Computed values

Compound & Space group & Case & Theory & Remark & Result & measured \\
\hline
Sn$_7$GeO$_8$ & #8 & - & rev-vdW-DF2 & - & calculated band-gap energy 1.30 eV & - \\
cubic lanthanum aluminate & #221 & +1.6% (001) biaxial strain, out-of-plane dimension fixed & DFT-LDA & - & calculated smallest direct gap 3.417 eV & unstrained LaAlO3 (R-3c): band gap = 5.6 eV (single crystal, optical measurement) \\
tetragonal Ruddlesden–Popper La4310 & - & +1% strain applied along the [001] axis & DFT (PBEsol) & - & DOS near E$_F$ (about ±0.4 eV) 0.235 states/eV per atom; spin polarisation near the Fermi level -4.87 %; E$_{strain}$ 0.801 meV/atom; uniaxial tensile stress (negative in compression) 1.974 GPa & - \\
α-gallium oxide & #167 & - & r²SCAN+D4 & - & calculated smallest direct gap 3.902 eV & smallest direct gap = 5.3 eV (α (corundum)) \\
SnC$_7$ & #146 & - & PET-MAD-S 1.6 (machine-learned potential) & - & V/N 7.9 Å³ per atom & - \\
Tl2OsBr6 & Fm-3m & - & HSEsol & - & calculated band-gap energy 0.00 eV & - \\
Mg3Sb2 & P-3m1 & - & LDA (VWN) & doubtful: the gap is so narrow that the bands may be crossed or inverted & calculated band-gap energy 0.06 eV & band gap = 0.82 eV (α, 298 K) \\
Ge$_2$Si$_3$ & #166 & - & r2SCAN meta-GGA & - & V/N 21.1 Å³ per atom & - \\
AlCu & Pm-3m & at 6 GPa & EAM (force field) & - & V/N 11.2 Å³ per atom & AlCu (C2/m) at ambient pressure: volume = 14.03 Å³/atom (diffraction) \\
InScO$_3$ & #161 & - & DFT (PBEsol) & - & V/N 12.1 Å³ per atom & - \\
Tl$_2$Ga$_2$SeTe$_3$ & #42 & -1% equibiaxial strain in (100) & PET-OMat-S (machine-learned potential) & - & E$_{strain}$ 0.769 meV/atom; average in-plane stress (tensile positive) -0.421 GPa & - \\
ZrPtSi$_2$ & #31 & +3% equibiaxial strain in (001) & DFT (PBEsol) & - & V/N 16.0 Å³ per atom & - \\
GeSb2SeTe3 & - & sheet, +4% biaxial strain in its plane & optB88-vdW & - & E$_{strain}$ 22.00 meV/atom; average in-plane stress (tensile positive) 3.588 N/m & - \\
gallium vanadate & #65 & - & DFT (PBEsol) & - & harmonic average of the effective mass of holes over crystal directions 1.785 m0; G$_{VRH}$ 92.20 GPa; Young's modulus E in the Hill approximation 239.9 GPa & - \\
Mn2As & P-62m & on the lattice of Mn2P & DFT (PBE) & - & average nearest-neighbor distance ⟨d$_{NN}$⟩ 2.325 Å; average distance from the As site to its 9 nearest neighbors 2.378 Å & - \\
CaZn$_2$P$_2$ & #164 & - & SCAN & - & harmonic average of the effective mass of holes over crystal directions 0.241 m0 & - \\
PbFe2TiO6 & R3 & on the lattice of PbFe2SnO6 & HSE03 & - & calculated band-gap energy 2.29 eV & - \\
zincblende SiGe & #216 & - & RPBE & - & V/N 22.6 Å³ per atom & - \\
SnRuSr2O6 & C2/m & under +1.5% shear between [010] and [001] & DFT (PBEsol) & - & magnetic moment per atom 0.20 μ_B/atom & - \\
Sn$_3$V$_2$O$_8$ & - & two-dimensional (2D) nanosheet, under an in-plane biaxial strain of +2.4% & PET-OMat-S (machine-learned potential) & - & E$_{strain}$ 2.470 meV/atom; average in-plane stress (tensile positive) 0.584 N/m & - \\
CuIn$_2$ & #38 & pressure: 1.5 GPa & PET-OMAD-S (machine-learned potential) & - & V/N 20.8 Å³ per atom & - \\
CdZn$_3$O$_4$ & #38 & - & DFT (PBEsol) & doubtful: the gap is so narrow that the bands may be inverted & CBM effective mass 0.09 m0 & - \\
ScGe$_2$TaO$_6$ & #225 & - & DFT (PBE) & - & formation energy per atom -1.99 eV/atom & - \\
nitratine (sodium nitrate) & - & pressure: 8 GPa & DFT-LDA & - & minimum optical phonon frequency ω$_{min}$ at the Γ point (imaginary modes negative) -59.54 cm^-1 & - \\